Computed values

| crystal | space group | system | observed | functional | remark | result |
|---|---|---|---|---|---|---|
| B11 TiAg | - | - | formation enthalpy -3.199 kJ/mol (powder, direct synthesis calorimetry) | RPA@r²SCAN | doubtful: it includes the strain energy of another functional's geometry | energy of formation -0.1 eV/atom |
| CsLiZrF6 | No. 149 | -3% equibiaxial strain in (0001) | - | r²SCAN | - | volume 18 Å³/atom |
| VB4 | Immm | - | - | r²SCAN | - | density of states within about 0.2 eV of the Fermi level 0.298 states/eV per atom |
| CoAl2SO8 | No. 65 | +0.8% equibiaxial strain in (001) | - | r²SCAN-L | - | net moment 0.1 μB/atom |
| ZrZnPbAl | No. 47 | -2.4% equibiaxial strain in (001) | - | r²SCAN | - | lattice constant a 4.082 Å; lattice constant b 4.091 Å; lattice constant c 4.606 Å; density 8.439 g/cm³; mean distance to the nearest neighbour 2.889 Å; shortest distance from Pb to its first shell of neighbours 2.889 Å |
| UVC2 | No. 62 | uniaxial strain ∥ [001]: +1.5% | - | r²SCAN | - | density of states within about 0.4 eV of the Fermi level 0.924 states/eV per atom; energy relative to the unstrained cell 2.843 meV/atom; uniaxial stress, positive in tension 5.322 GPa |
| TiPt5P | P4/mmm | - | - | GGA-PBEsol | - | density of states within about 0.2 eV of the Fermi level 0.611 states/eV per atom |
| TaMn2In | No. 123 | non-spin-polarized | - | RPA@PBEsol | doubtful: it includes the strain energy of another functional's geometry | energy relative to the ferromagnetic start 126.8 meV per Mn atom |